First-principles data

## AsTeBr [P6_3mc, hexagonal]
rev-vdW-DF2 results
remark: without LO-TO splitting
highest phonon wavenumber at q = 0 (without LO–TO splitting): 234 cm-1

## rhombohedral Al4C3 [R-3m], -2.4% uniaxial strain along [11-20]
r²SCAN results
remark: without LO-TO splitting
highest phonon wavenumber at q = 0 (without LO–TO splitting): 885 cm-1
observed: Al4C3 (R-3m): highest zone-centre phonon = 864 cm⁻¹ (the highest of six Raman-active modes, at room temperature, by Raman spectroscopy, on a powder)

## Co2Fe3 [C2/m, monoclinic]
r²SCAN results
enthalpy of formation: -0.13 eV/atom

## HfS2 [R-3m, rhombohedral], at 1.5 GPa
HSE06+D3 results
atomic volume: 21.9 A^3/atom

## Rh [P6_3/mmc, hexagonal]
r²SCAN results
remark: without LO-TO splitting
highest phonon wavenumber at q = 0 (without LO–TO splitting): 246 cm-1

## Ga5N2P2As [R3m]
PBEsol results
atomic volume: 16.9 A^3/atom

## Zr2PdPt3Al2 [P3m1]
PBEsol results
electronic density of states near the Fermi level (within about 0.2 eV): 0.576 states/eV per atom
arithmetic mean of the Voigt and Reuss shear moduli: 65.67 GPa
VRH-averaged elastic modulus E: 176.2 GPa
elastic modulus C11: 280.0 GPa
elastic modulus C12: 157.0 GPa
elastic modulus C13: 120.9 GPa

## Cd3In2GaAs3S3 [Cm, monoclinic]
r²SCAN results
average of the 4 shortest interatomic distances from the As site: 2.572 Å